Simulation summary

## GaAl2NAs2 (Imm2)
DFT-PBE results
unit cell dimension a: 3.792 angstrom
lattice constant b: 11.35 angstrom
cell length c: 5.219 angstrom
theoretical density: 4.250 g/cm3
mean nearest-neighbor separation: 2.121 angstrom
shortest nearest-neighbor distance: 1.889 angstrom

## GaAlO3(0001) (R-3), t_film = 13.3 Å
DFT-PBE results
calculated lowest direct bandgap: 3.802 eV
measured: GaAlO3 (alloy, R-3c): band gap = 6.45 eV (film, XPS energy-loss onset)